{"formula": "cubic KI (potassium iodide)", "sg": "No. 225", "xc": "DFT-PBE", "remark": "without LO-TO splitting", "highest zone-center phonon frequency [cm-1]": 88, "lab value": "KI (Fm-3m): highest zone-centre phonon = 101 cm⁻¹ (film, far-infrared transmission)"}
{"formula": "wurtzite GaN", "sg": "P63mc", "xc": "DFT-r2SCAN", "remark": "without LO-TO splitting", "highest zone-center phonon frequency [cm-1]": 697, "lab value": "highest zone-centre phonon = 692 cm⁻¹ (300 K, inelastic x-ray scattering)"}
{"formula": "tetragonal HfO2 (hafnium oxide)", "sg": "No. 137", "case": "-1.5% uniaxial strain along [001]", "xc": "DFT-PBEsol", "remark": "without LO-TO splitting", "highest zone-center phonon frequency [cm-1]": 682, "lab value": "unstrained HfO2 (P21/c): highest zone-centre phonon = 773 cm⁻¹ (Raman scattering)"}
{"formula": "rhombohedral CdZnS2", "sg": "No. 160", "xc": "Stillinger-Weber (force field)", "remark": "without LO-TO splitting", "highest zone-center phonon frequency [cm-1]": 448}
{"formula": "trigonal In2AlP3", "sg": "No. 156", "case": "-1% biaxial strain in the (11-20) plane", "xc": "DFT-PBE", "remark": "without LO-TO splitting", "highest zone-center phonon frequency [cm-1]": 425}
{"formula": "monoclinic Sr2HfSnO6", "sg": "No. 12", "case": "at 4 GPa", "xc": "DFT-PBEsol", "remark": "without LO-TO splitting", "highest zone-center phonon frequency [cm-1]": 811}
{"formula": "tetragonal TaAs (tantalum arsenide)", "sg": "No. 109", "case": "-0.75% biaxial strain in the (001) plane", "xc": "DFT-PBE", "remark": "without LO-TO splitting", "highest zone-center phonon frequency [cm-1]": 252, "lab value": "unstrained TaAs (non-centrosymmetric body-centred tetragonal, I41md): highest zone-centre phonon = 260.9 cm⁻¹ (single crystal, 300 K, polarized Raman scattering)"}
{"formula": "hexagonal MnMoCN", "sg": "No. 187", "xc": "SevenNet-0 (machine-learned potential)", "remark": "without LO-TO splitting", "highest zone-center phonon frequency [cm-1]": 650}
{"formula": "cubic CuMn4FeS8", "sg": "No. 216", "xc": "MACE-MPA-0 (machine-learned potential)", "remark": "without LO-TO splitting", "highest zone-center phonon frequency [cm-1]": 363}
{"formula": "CaO (calcium oxide)", "case": "at 0.5 GPa", "xc": "SevenNet-0 (machine-learned potential)", "remark": "without LO-TO splitting", "highest zone-center phonon frequency [cm-1]": 239, "lab value": "CaO (Fm-3m) at ambient pressure: highest zone-centre phonon = 311 cm⁻¹"}
{"formula": "trigonal Be2Cd4Se3Te3", "sg": "No. 156", "xc": "PET-OMAD-S (machine-learned potential)", "remark": "without LO-TO splitting", "highest zone-center phonon frequency [cm-1]": 512}
{"formula": "alpha-titanium", "xc": "RPBE", "remark": "without LO-TO splitting", "highest zone-center phonon frequency [cm-1]": 174}
{"formula": "rhombohedral CdHfO3 (cadmium hafnate)", "sg": "No. 161", "xc": "DFT-PBEsol", "remark": "without LO-TO splitting", "highest zone-center phonon frequency [cm-1]": 771}
{"formula": "orthorhombic SnNbGe2", "sg": "No. 25", "xc": "MACE-MPA-0 (machine-learned potential)", "remark": "doubtful: it relaxed to a cell whose proportions differ from the given one's by over 8%; without LO-TO splitting", "highest zone-center phonon frequency [cm-1]": 214}
{"formula": "rhombohedral Li2HfTeO6", "sg": "No. 146", "xc": "MACE-MPA-0+D3(BJ) (machine-learned potential)", "remark": "without LO-TO splitting", "highest zone-center phonon frequency [cm-1]": 780}
{"formula": "SnSi4Ge5", "sg": "I-4m2", "case": "-3.6% biaxial strain in the (001) plane", "xc": "PET-OMat-S (machine-learned potential)", "remark": "without LO-TO splitting", "highest zone-center phonon frequency [cm-1]": 408}
{"formula": "trigonal MnCoTe2", "sg": "No. 164", "xc": "PET-OMat-S (machine-learned potential)", "remark": "without LO-TO splitting", "highest zone-center phonon frequency [cm-1]": 174}
{"formula": "rock-salt lanthanum monotelluride", "sg": "No. 225", "xc": "DFT-r2SCAN", "remark": "without LO-TO splitting", "highest zone-center phonon frequency [cm-1]": 152}
{"formula": "L10 NiFe", "sg": "P4/mmm", "xc": "EAM (force field)", "remark": "without LO-TO splitting", "highest zone-center phonon frequency [cm-1]": 512}
{"formula": "normal spinel magnesium aluminate", "case": "-1% biaxial strain in the (001) plane", "xc": "DFT-PBEsol", "remark": "without LO-TO splitting", "highest zone-center phonon frequency [cm-1]": 753, "lab value": "unstrained MgAl2O4 (cubic spinel, Fd-3m): highest zone-centre phonon = 768 cm⁻¹ (single crystal, confocal Raman)"}
{"formula": "tetragonal LiOH (lithium hydroxide)", "sg": "No. 129", "case": "+0.75% uniaxial strain along [100]", "xc": "PBE+D3(BJ)", "remark": "without LO-TO splitting", "highest zone-center phonon frequency [cm-1]": 3780, "lab value": "unstrained LiOH (P4/nmm): highest zone-centre phonon = 3678 cm⁻¹ (powder, infrared absorption)"}
{"formula": "tetragonal Al4P3As", "sg": "No. 115", "xc": "DFT-PBE", "remark": "without LO-TO splitting", "highest zone-center phonon frequency [cm-1]": 451}
{"formula": "TaSe2 (tantalum diselenide)", "case": "two-dimensional structure, +1.5% uniaxial strain along a shortest lattice vector", "xc": "DFT (LDA)", "remark": "without LO-TO splitting", "highest zone-center phonon frequency [cm-1]": 258}
{"formula": "trigonal Si3H", "sg": "No. 164", "case": "+2% biaxial strain in the (0001) plane, other dimensions held", "xc": "rev-vdW-DF2", "remark": "without LO-TO splitting", "highest zone-center phonon frequency [cm-1]": 2100}